Calculations on the (101) surface of Mg2Zn [I4/mmm] (9.3 Å film) with DFT-PBE yield a work function of 3.70 eV.

Calculations on Pb₄SeSTe₂ [P2/m] with r²SCAN+rVV10 yield a calculated band gap of 0.69 eV.

With RPBE, we obtain for a lead dopant on an aluminum site in rhombohedral In$_{2}$AlGaO$_{6}$ [R3] (1 out of 4) (remark: doubtful: it includes the strain energy of another functional's geometry) a substitution energy of 6.44 eV.

Calculations on a sheet of Sn$_{3}$S$_{2}$Te$_{3}$Se with hybrid DFT (HSE06) (remark: doubtful) yield an electron affinity of 5.18 eV.

With MACE-MPA-0 (machine-learned potential), we obtain for the neutral magnesium self-interstitial in tetragonal Mg$_{3}$S$_{2}$Se [I$\bar{4}$m2] (pure-element reservoirs, 30-atom supercell) a formation energy of 1.70 eV.

With DFT-PBEsol, we obtain for tetragonal MoGeSi(100) [I4mm] (8.2 Å thick film) a work function of 4.80 eV.

With DFT-PBE, we obtain for the (001) surface of rock-salt NbC [Fm-3m] (9.0 Å film) a surface energy of 1.41 J/m². Experimentally, NbC (Fm-3m) has a mean surface energy of 2.35 J/m².

With PBE+D3(BJ), we obtain for monoclinic WReS$_{2}$TeSe [Pm] a density of states within about 0.4 eV of the Fermi level of 0.408 states/eV per atom.

Calculations on matteuccite (NaH$_{3}$SO$_{5}$) with DFT (r2SCAN) yield a mean distance from S to its 4 nearest neighbours of 1.490 Å.

With DFT-PBE, we obtain for cubic BaSrPb$_{6}$ [Fm$\bar{3}$m] an elastic Debye temperature of 152.3 K. Measurements on Ba0.5Sr0.5Pb3 (alloy, P63/mmc) find a Debye temperature of 127 K (calorimetric, low-temperature Cp/T against T^2 fit).

Calculations on trigonal In$_{6}$SbAs$_{2}$P$_{3}$(10$\bar{1}$0) [P31m] (19.5 Å thick film) with DFT-PBE yield an ionization potential of 4.79 eV.

With DFT (r2SCAN), we obtain for hexagonal Ta$_{2}$VN$_{3}$ [P$\bar{6}$] (remark: doubtful) a density of states within about 0.4 eV of the Fermi level of 0.276 states/eV per atom.

Calculations on orthorhombic Zr$_{3}$CN$_{2}$(010) [Immm] (6.9 Å thick film) with DFT-PBE yield a density of states within about 0.2 eV of the Fermi level of 0.304 states/eV per atom.

With DFT-PBE, we obtain for cubic ZrNi$_{5}$ [F$\bar{4}$3m] (remark: doubtful) a density of states within about 0.4 eV of the Fermi level of 1.166 states/eV per atom.

With PET-OMat-S (machine-learned potential), we obtain for a neutral zirconium-on-titanium antisite in trigonal HfZrTiN$_{3}$ [P3m1] (pure-element reservoirs, 24-atom supercell) a formation energy of 0.02 eV.

Calculations on rhombohedral Y$_{4}$AgHg$_{2}$In(11$\bar{2}$0) [R$\bar{3}$m] (10.3 Å thick film) with DFT-PBEsol yield a work function of 3.60 eV.

With PBE+D3(BJ), we obtain for a sheet of monoclinic SnPtSe$_{4}$ [C2/m] (1-layer-thick film) a cleavage energy of 0.43 J/m².

With PET-MAD-S 1.6 (machine-learned potential), we obtain for trigonal Al$_{2}$AsSb(11$\bar{2}$0) [P3m1] (6.3 Å thick film) a surface energy of 0.63 J/m².

Calculations on a silicon dopant on an aluminum site in orthorhombic GaAl$_{2}$As$_{3}$ [Imm2] (dopant: Si, 10%) with DFT-PBEsol yield a lattice constant a of 4.011 Å, a lattice constant b of 12.10 Å, a lattice constant c of 5.666 Å, a mean distance from the doped site to its 4 nearest neighbours of 2.404 Å and a change in volume per atom of -0.331 %.

Calculations on LiNbO3-type magnesium metatitanate [R3c] with DFT-PBEsol yield a formation energy of -3.06 eV per atom. Experimentally, MgTiO3 (geikielite, R-3) has a formation enthalpy of -375.8 kcal/mol.

With DFT-PBE, we obtain for the (010) surface of Zn4S2SeTe [Cm] (10.1 Å film) an electron affinity of 3.77 eV.

With DFT (LDA), we obtain for tetragonal Fe$_{12}$Pt$_{2}$SiGe [I4/mmm] a net magnetic moment of 1.70 μB per atom.

With r²SCAN+rVV10, we obtain for the (0001) surface of ilmenite-type LiNbO3 [R-3] (4.7 Å film) an ionization potential of 6.91 eV.

Calculations on a neutral missing aluminum atom in tetragonal Cu$_{3}$Al [P4/mmm] (simulation box of 32 atoms) with DFT-PBE yield a mean outward shift of the defect site's first shell of neighbours of -0.030 Å and a largest shift of a host atom of 0.037 Å.

Calculations on Be4NiSi [F-43m] with DFT-PBE (remark: doubtful) yield a density of states within about 0.4 eV of the Fermi level of 0.248 states/eV per atom.

With PBE+D3(BJ), we obtain for monoclinic Mg$_{2}$ZnSi$_{3}$N$_{6}$ [Cm] a mean electronic relative permittivity of 5.102.

With DFT (LDA), we obtain for the (10-10) surface of 2H-CuGaO2 [P63/mmc] (12.7 Å film) a surface energy of 0.98 J/m².

With DFT (LDA), we obtain for the (110) surface of rock-salt HfC [Fm-3m] (14.5 Å film) a density of states within about 0.2 eV of the Fermi level of 0.315 states/eV per atom.

With DFT-PBEsol, we obtain for monoclinic HfSnS$_{4}$ [P2$_{1}$] a hole mass (harmonic mean over directions) of 1.129 m_e, a shear modulus (Hill average) of 29.71 GPa, a Young's modulus (Hill average) of 79.39 GPa, a Poisson's ratio (Hill average) of 0.336 and a longitudinal speed of sound in a polycrystal of 4.650 km/s.

With GW (G0W0@PBE), we obtain for cubic MgZn$_{3}$O$_{4}$ [Pm$\bar{3}$m] a calculated band gap of 2.84 eV. In the lab, MgZn3O4 (alloy, P63mc) shows a band gap of 3.83 eV (film, optical absorption).

Calculations on cubic TiV$_{3}$Co$_{8}$Sn$_{4}$ [Pm$\bar{3}$m] with WC (remark: doubtful: the smearing may have much effect on the result) yield a net magnetic moment of 0.67 μB per atom.

With DFT-PBE, we obtain for the (001) surface of Na4OBr2 [I4/mmm] (21.8 Å film) (remark: doubtful: the cell may not be fully relaxed) an ionization potential of 4.19 eV.